DFT results

With DFT-r2SCAN, we obtain for a Sr_Y center in orthorhombic perovskite YGaO₃ (substitution level 1/8) a ΔE_sub of 4.71 eV.

Calculations on an Y_La center (next to 4 Ag, 6 La and 4 Mg) in Mg₂La₃Ag in No. 12 (substitution level 1/12) with DFT-HSE06 yield a density of states within about 0.4 eV of the Fermi energy of 0.809 states/eV per atom.

Calculations on Ge₅SiC in No. 44 with DFT-PBEsol yield an E_form of 0.31 eV atom⁻¹.

With DFT-PBEsol, we obtain for a v_F⁰ center in CsPbF₃ (cesium lead fluoride) in No. 161 (30-atom simulation cell) a total spin moment ms of the cell of 1 μB and a maximum spin magnetic moment on a single atom of 0.067 μB.

With DFT-HSE06, we obtain for a slab model of the (110) surface of ordered AlP₀.₅As₀.₅ (roughly 8 Å in thickness, outermost As sites occupied by N) a computed band gap of 1.83 eV.

Calculations on the In₃P₂As (1 0 0) surface in No. 31 (4.2-Å-thick slab) with DFT-HSE06 yield a computed minimum direct energy gap of 2.445 eV.

With HISS, we obtain for the (100) surface of Fe3Ir8 in C2/m (12.2 Å film) a density of states within about 0.2 eV of the Fermi energy of 0.419 states/eV per atom, a spin polarization around the Fermi energy of 7.85 % and a maximum spin magnetic moment on a single atom of 3.665 μB.

In the lab, MgInBr3 (Pnma) shows a volume of 28.69 Å³/atom (diffraction). With PET-OMAD-S (machine-learned potential), we obtain for MgInBr3 in Pnma a volume per atom of 27.7 Å3/atom.

Calculations on BaOsF₆ in No. 166 with AK13 yield a computed largest energy gap near the Fermi level of 1.912 eV and a computed gap between the highest occupied and lowest unoccupied levels of 0.791 eV.

With DFT-PBEsol, we obtain for a slab model of the (0001) surface of Ta₅Mo₂ (around 13 Å thick, {111} surface in the parent cubic setting) a density of states within about 0.2 eV of the Fermi energy of 1.144 states/eV per atom.

With r2SCAN+rVV10, we obtain for CuB₂SnO₆ in No. 2 a maximum spin magnetic moment on a single atom of 0.737 μB.

Calculations on RhPt₃Sb₈ in No. 148 with DFT-r2SCAN yield an E_form of -0.51 eV atom⁻¹.

With DFT (LDA), we obtain for the K₂AgNiBr₆ (101̄0) surface in No. 148 (4.2-Å-thick slab) a conduction band minimum below the vacuum level of 6.35 eV.

With optB88-vdW, we obtain for the CdHg₄SSe₄ (0 1 0) surface in No. 44 (8.6-Å-thick slab) a conduction band minimum below the vacuum level of 4.77 eV.

Calculations on a v_Sr⁰ center (4-fold site) in Sr₅Pb₃F in No. 69 (36-atom simulation cell) with DFT-r2SCAN yield a mean radial displacement of the defect's first coordination shell (positive outward) of -0.016 angstrom and a maximum host-atom displacement Δr_max of 0.206 angstrom.

Calculations on the Mg₂PdAl (0001) surface in No. 194 (4.3-Å-thick slab) with DFT-PBEsol yield a density of states within about 0.2 eV of the Fermi energy of 0.330 states/eV per atom.

With DFT-HSE06, we obtain for an Al_Ga⁰ center in Li₃AlGa₂O₆ in No. 12 (36-atom simulation cell) a computed largest energy gap near the Fermi level of 6.526 eV and a computed gap between the highest occupied and lowest unoccupied levels of 6.526 eV.

With DFT-r2SCAN, we obtain for Y₂Hf₂N₃ in No. 12 a volume per atom of 15.1 Å3/atom.

With MS0, we obtain for a neutral Mg vacancy (next to 3 S and 1 Te) in Mg2STe in R3m (64-atom cell, from the pure elements) (remark: doubtful: it includes the strain energy of another functional's geometry) an E_f of 4.63 eV.

With DFT-HSE06, we obtain for an Al_Zn center in ordered ZnSe₀.₂₅Te₀.₇₅ in No. 215 (substitution level 1/16) a computed largest energy gap near the Fermi level of 1.882 eV and a computed gap between the highest occupied and lowest unoccupied levels of 0.000 eV.

Calculations on a slab model of the (010) surface of BeZnTe₂ (~8 Å thick ({11-20} of the parent hexagonal lattice)) with HISS yield a VBM depth below vacuum of 6.20 eV.

With r2SCAN+rVV10, we obtain for Ca₂Cu₃InGa₄ in No. 115 a density of states within about 0.4 eV of the Fermi energy of 0.362 states/eV per atom.

Calculations on Sr₂Ca₂La₄In₇Sn in No. 8 (closely spaced impurity pair) with r2SCAN+SOC (remark: doubtful: it includes the strain energy of another functional's geometry) yield a binding energy Eb of the defect pair (negative for attraction) of 0.066 eV.

Calculations on Pb₇SSe₂Te₄ in No. 1 with DFT-HSE06 yield a computed largest energy gap near the Fermi level of 0.739 eV and a computed gap between the highest occupied and lowest unoccupied levels of 0.739 eV.

With DFT-r2SCAN, we obtain for Ta₂Pt₂AlIn in No. 115 a bulk modulus of 182 GPa.

With DFT-r2SCAN, we obtain for a Sr_Ca center in ordered Ba₀.₅Ca₀.₅ in No. 166 (substitution level 1/16) a ΔE_sub of -0.08 eV.

With r2SCAN+rVV10, we obtain for the Ir₂PtNiAl₄ (1 1 0) surface in No. 99 (6.2-Å-thick slab) a surface energy σ of 2.12 J/m².

With DFT-r2SCAN, we obtain for a F_O center in pyrite iridium oxide (x_F = 12.5%) a lattice constant a of 4.935 angstrom, an average distance from the dopant site to its 3 nearest neighbors of 2.101 angstrom and a relative variation of the volume per atom of 2.017 %.

With DFT-r2SCAN, we obtain for a Ru_Ag center in AgAlO₂ (silver aluminate) in No. 33 (substitution level 1/8) a computed gap between the highest occupied and lowest unoccupied levels of 0.000 eV.

With DFT-PBEsol, we obtain for TiWNiCu in No. 99 an E_form of -0.01 eV atom⁻¹.

Calculations on Mg4Pt2Ga3 in C2/m with MACE-MPA-0 (machine-learned potential) yield an E_form of -0.52 eV atom⁻¹.

Calculations on the Cs₂PdS₂ (0 1 0) surface in No. 71 (14.7-Å-thick slab) with DFT-HSE06 yield a VBM depth below vacuum of 4.29 eV.